DFT results

We ran GGA-PBEsol on cubic HfPd7 (Fm-3m, No. 225) (at 4.5 GPa) and found that its volume per atom is 14.7 A^3/atom.

We ran HSE06 on orthorhombic BaBF5 (Pmn2_1, No. 31) (+1.5% biaxial strain in the (001) plane) and found that its volume per atom is 14.1 A^3/atom.

We ran r2SCAN+D3(BJ) on rhombohedral TiSHCl (R3m, No. 160) (+1.6% biaxial strain in the (0001) plane, other dimensions held) and found that its calculated band gap Eg is 1.40 eV.

We ran GGA-PBEsol on HfIr6Sn (Cmmm) (P4/mmm order) and found that its near-Fermi-level density of states (DOS, window half-width ≈ 0.4 eV) is 0.769 states/eV per atom.

When orthorhombic Sr2RuPdZn (Imm2, No. 44) is calculated with MACE-MPA-0 (machine-learned potential), the volume per atom is 23.9 A^3/atom.

In experiments on C10H10Cl2HgN6O2 (P-1), the volume is 11.54 Å³/atom (298 K, diffraction). We ran PET-OMAD-S+D3(BJ) (machine-learned potential) on C10H10Cl2HgN6O2 (P-1) and found that its volume per atom is 10.5 A^3/atom.

When rhombohedral KBiSSe (R3m, No. 160) (R3m order with 50% unlike pairs) is calculated with PET-OMAD-S+D3(BJ) (machine-learned potential), the Debye temperature from elastic constants is 230.9 K.

We ran r²SCAN on monoclinic Ag7Bi3 (C2/m, No. 12) and found that its formation enthalpy is 0.12 eV/atom.

When rhombohedral MnTe2 (R-3m, No. 166) (-2.4% biaxial strain in the (0001) plane) is calculated with rev-vdW-DF2, the net magnetic moment μ is 0.88 μB per atom.

When rhombohedral Ta7Cr6 (R-3m, No. 166) is calculated with MACE-MPA-0 (machine-learned potential), the formation enthalpy is -0.03 eV/atom.

We ran r²SCAN on monoclinic Mg6S4SeTe (Cm, No. 8) and found that its me* is 0.27 m_e.

We ran PET-OMat-S (machine-learned potential) on ScCu2Ni2In (P-4m2) and found that its formation enthalpy is -0.32 eV/atom.